{"formula": "KLiBe2Sb2", "sg": "No. 164", "xc": "LDA", "computed band gap [eV]": 1.07}
{"formula": "Hf8Rh2AgAu", "sg": "No. 139", "xc": "HSE06", "computed band gap [eV]": 0.00}
{"formula": "Ba3Lu2O7", "sg": "I4/mmm", "case": "at 3 GPa", "xc": "r²SCAN+SOC", "volume [Å³/atom]": 16.2}
{"formula": "LiCd2InTe2Se2", "sg": "No. 42", "xc": "HSE06", "computed band gap [eV]": 1.85}
{"formula": "LiTaIrGa", "sg": "F-43m", "xc": "PBEsol", "elastic constant C44 [GPa]": 138.9, "Poisson's ratio (Hill average)": 0.295, "longitudinal speed of sound in a polycrystal [km/s]": 4.911, "transverse speed of sound in a polycrystal [km/s]": 2.648, "elastic Debye temperature [K]": 363.9}
{"formula": "In2GaSb3", "sg": "No. 36", "xc": "HSE06", "computed band gap [eV]": 0.31}
{"formula": "In2AsSb", "sg": "Pmn21", "xc": "PBEsol", "lowest optical phonon at the zone centre (negative if imaginary) [cm⁻¹]": 35.94, "mean lattice thermal conductivity at 300 K [W/(m K)]": 9.166, "mean lattice thermal conductivity at 300 K with a single isotope of each element [W/(m K)]": 9.187}
{"formula": "TiSiO4", "sg": "P2/c", "xc": "PBEsol", "remark": "doubtful", "hole mass (harmonic mean over directions) [m_e]": 1.619}
{"formula": "NaLuRuH6", "sg": "No. 216", "xc": "r²SCAN+SOC", "remark": "doubtful", "hole mass (harmonic mean over directions) [m_e]": 6.506}
{"formula": "LiCo2Si", "sg": "Fm-3m", "xc": "SCAN", "volume [Å³/atom]": 9.7}
{"formula": "ullmannite-type IrBiTe", "xc": "PBEsol", "volume [Å³/atom]": 23.1}
{"formula": "Ba3Au2Zn2As4", "sg": "No. 164", "xc": "PBEsol", "elastic constant C44 [GPa]": 27.30, "Poisson's ratio (Hill average)": 0.275, "longitudinal speed of sound in a polycrystal [km/s]": 3.679, "transverse speed of sound in a polycrystal [km/s]": 2.049, "elastic Debye temperature [K]": 231.2}
{"formula": "rock-salt ZnS", "sg": "Fm-3m", "xc": "PBEsol", "volume [Å³/atom]": 15.8, "experimental value": "ZnS (4-layer polytype, P63mc): volume 19.81 Å³/atom (diffraction)"}
{"formula": "LiKMoO4", "sg": "No. 82", "xc": "LDA", "computed smallest direct gap [eV]": 4.508}
{"formula": "LaYTl2S4", "sg": "No. 10", "case": "biaxially strained by +0.8% in the (001) plane", "xc": "MACE-MPA-0 (machine-learned potential)", "volume [Å³/atom]": 28.6}
{"formula": "In4SiGe3O14", "sg": "No. 166", "xc": "WC", "remark": "doubtful: it includes the strain energy of another functional's geometry", "energy of formation [eV/atom]": -1.90}
{"formula": "AlPt5P", "sg": "P4/mmm", "xc": "HSEsol", "lowest optical phonon at the zone centre (negative if imaginary) [cm⁻¹]": 69.65}
{"formula": "K2HfNbO6", "sg": "Fm-3m", "xc": "MS0", "volume [Å³/atom]": 13.5}
{"formula": "Be2ZnCdTe4", "sg": "Pm", "xc": "LDA", "remark": "doubtful", "hole mass (harmonic mean over directions) [m_e]": 0.289}
{"formula": "MgCu2VTe4", "sg": "No. 121", "case": "at the lattice parameters of MgCu2SnTe4", "xc": "r2SCAN", "net moment [μB/atom]": 0.13}
{"formula": "RbLaTl2I6", "sg": "No. 146", "xc": "MS1", "energy of formation [eV/atom]": -1.32}
{"formula": "InP", "sg": "Cmc21", "xc": "r2SCAN", "computed band gap [eV]": 1.10, "experimental value": "InP (sphalerite, F-43m): band gap 1.35 eV (at Γ)"}
{"formula": "Re3S5Te", "sg": "Cm", "xc": "HSE06+D3(BJ)", "density of states within about 0.4 eV of the Fermi level [states/eV per atom]": 0.316}
{"formula": "Ba2BiNbO6", "sg": "R-3", "case": "+1% biaxial strain in the (0001) plane", "xc": "PBEsol", "remark": "without LO-TO splitting", "top optical phonon [cm-1]": 728}
{"formula": "LiAuS", "sg": "No. 63", "xc": "r2SCAN", "remark": "doubtful: it relaxed to a cell whose proportions differ from the given one's by over 8%", "transverse speed of sound in a polycrystal [km/s]": 1.198, "elastic Debye temperature [K]": 146.5}
{"formula": "In3SbTe2", "sg": "Immm", "case": "at 2 GPa", "xc": "r2SCAN", "lattice constant a [Å]": 4.320, "lattice constant b [Å]": 6.073, "lattice constant c [Å]": 12.95, "density [g/cm³]": 7.051, "mean distance to the nearest neighbour [Å]": 3.011, "shortest distance from In to its first shell of neighbours [Å]": 2.982}
{"formula": "La4In4SeS", "sg": "C2/m", "xc": "HSE06", "density of states within about 0.2 eV of the Fermi level [states/eV per atom]": 0.230}
{"formula": "CsK2BiF6", "sg": "No. 146", "case": "at the lattice parameters of CsRb2BiF6", "xc": "HSE06", "mean distance to the nearest neighbour [Å]": 2.441, "mean distance from the K site to its 6 nearest neighbours [Å]": 2.774}
{"formula": "Ba2AuP", "sg": "No. 225", "xc": "evGW0@r²SCAN", "computed smallest direct gap [eV]": 1.368}
{"formula": "KRb3Mg4Bi4", "sg": "No. 107", "xc": "PBEsol+D3(BJ)", "computed band gap [eV]": 0.36}
{"formula": "Ga3B2P3Sb2", "sg": "No. 160", "xc": "optB86b-vdW", "density of states within about 0.2 eV of the Fermi level [states/eV per atom]": 0.116}
{"formula": "TiNiIrSn", "sg": "No. 119", "xc": "SevenNet-0 (machine-learned potential)", "lowest optical phonon at the zone centre (negative if imaginary) [cm⁻¹]": 68.00}